Simulation summary

Formula  Space group  Case  lab value  Functional  Remark  Result
In2AlAs3  Imm2, orthorhombic  (100) slab, film 8.4 angstroms in thickness  -  PBE+D3(BJ)  doubtful: it includes the strain energy of another functional's geometry  surface energy 0.7 J/m2
calcite-type GaBO3  R-3c  Sn substituting for B, 1 in 8  -  DFT-LDA  doubtful: it includes the strain energy of another functional's geometry  substitution energy 6.9 eV
ordered Ga0.5Al0.5As  -  (11-20) film, around 10 Å thick, {110} surface in the parent cubic setting  -  PBEsol+D3  -  ionization potential 5.2 eV
HgTe (mercury(II) telluride)  -  (110) film, thickness ~12 Å, Se replacing the outermost Te atoms  -  DFT (PBEsol)  -  mean distance to the nearest neighbour 2.709 Å; height between the outermost atoms 9.156 Å; distance from a replaced site to the nearest atom of the rest of the film 2.635 Å
Y2TaNbO8  C2  neutral Nb-on-Y antisite (site 2 of 2), 24-atom cell  -  LAK  -  net spin moment of the cell 2 μB; largest spin moment on one atom 1.650 μB
ordered Ta0.5Nb0.5Al3  C2/m, monoclinic  (010) slab, film 5.7 angstroms in thickness  -  r2SCAN meta-GGA  -  work function 4.4 eV
Mg3STe2  P3m1, trigonal  -  -  DFT (PBEsol)  -  lattice constant a 4.353 Å; lattice constant c 10.76 Å; density 3.386 g/cm³; mean distance to the nearest neighbour 2.611 Å; shortest distance between two atoms 2.439 Å
Si5C  I-4m2, tetragonal  (100) slab, 3.6 Å layer with hydrogen surface passivation  -  DFT (PBEsol)  -  computed band gap 0.8 eV
ordered W0.25Mo0.75  Cmmm, orthorhombic  -  -  DFT (PBEsol)  -  density of states within about 0.4 eV of the Fermi level 0.611 states/eV per atom
α-elemental boron  -  -  volume 7.32 Å³/atom (diffraction)  PET-OMAD-S (machine-learned potential)  -  volume 7 Å³/atom
HfSnSe2S2  Cm, monoclinic  -  -  MACE-MPA-0+D3(BJ) (machine-learned potential)  -  shear modulus (Hill average) 23.28 GPa; Young's modulus (Hill average) 56.50 GPa; highest zone-centre vibration of the computed cell 303.3 cm⁻¹; energy of mixing from HfSnS4 and HfSnSe4 in the P3m1 structure 4.913 meV/atom; Poisson's ratio (Hill average) 0.213
ordered Mg0.5Cd0.5F2  P4/mmm, tetragonal  neutral Mg-on-Cd antisite (MgCd), 24-atom supercell, elemental reference states  -  DFT (PBEsol)  -  formation energy -3.6 eV